Within optB88-vdW, the (0001) surface of hexagonal SiGe (space group P6$_3$/mmc, hexagonal) (19.3 Å film, hydrogen-capped) is found to have an ionization energy of 4.74 eV.

The (100) surface of tetragonal BiSi$_2$TaO$_8$ (space group I$\bar{4}$m2, tetragonal) (3.4 Å film) was studied in HSE06@PBE, where its ionization energy equals 7.45 eV.

Within SCAN, a two-dimensional structure of tetragonal ZnI$_2$ (space group P4$_2$/nmc, tetragonal) (3 layers) is found to have an ionization energy of 6.26 eV.

A two-dimensional structure of rhombohedral Y$_2$Se$_3$ (space group R$\bar{3}$m, rhombohedral) (2 layers) was studied in DFT-r2SCAN, where its ionization energy equals 6.90 eV.

A slab cut parallel to the (110) plane of CuZnO$_2$ (about 8 Å thick ({110} on the underlying tetragonal axes), with Pb for the outermost Cu) was studied in DFT-r2SCAN, where its ionization energy equals 4.79 eV.

The (11$\bar{2}$0) surface of rhombohedral ZnGeN$_2$ (space group R3m, rhombohedral) (8.1 Å film) was studied in DFT-PBE, where its ionization energy equals 5.47 eV.

Within DFT-PBE, the (001) surface of B1 YN (14.7 Å film) is found to have an ionization energy of 3.22 eV.

Within DFT-HSE06, the (001) surface of orthorhombic Mg$_3$Zn$_2$O$_5$ (space group Immm, orthorhombic) (15.1 Å film) is found to have an ionization energy of 6.51 eV.

A two-dimensional structure of 2H-WTe$_2$ (space group P6$_3$/mmc, hexagonal) (3 layers) was studied in DFT-PBE, where its ionization energy equals 4.63 eV.

Within r²SCAN+rVV10, the (11$\bar{2}$0) surface of trigonal WMoN$_2$ (space group P3m1, trigonal) (5.8 Å film) is found to have an ionization energy of 4.17 eV.

The (001) surface of cubic SnS$_2$ (space group Fd$\bar{3}$m, cubic) (10.3 Å film) was studied in DFT-HSE06, where its ionization energy equals 6.57 eV. Experiment gives SnS2 (2H polytype, hexagonal layered, P-3m1) an ionisation energy of 6.44 eV (single crystal, (001) face, 300 K, XPS valence band and secondary electron cut-off).

Within DFT-PBEsol, the (11$\bar{2}$0) surface of ilmenite-type MgGeO$_3$ (5.0 Å film) is found to have an ionization energy of 6.88 eV.

The (100) surface of orthorhombic Zn$_5$S$_4$Se (space group Imm2, orthorhombic) (3.8 Å film) was studied in DFT (LDA), where its ionization energy equals 6.10 eV.

The (11$\bar{2}$0) surface of trigonal ScCuTe$_2$ (space group P3m1, trigonal) (4.2 Å film) was studied in DFT-PBE, where its ionization energy equals 5.09 eV.

The (11$\bar{2}$0) surface of rhombohedral InGa$_4$Sb$_5$ (space group R3m, rhombohedral) (8.8 Å film) was studied in RPBE, where its ionization energy equals 4.34 eV.

Within DFT-PBEsol, the (11-20) surface of CdZnAsI (space group R3m) (6.6 Å film) is found to have an ionization energy of 5.34 eV.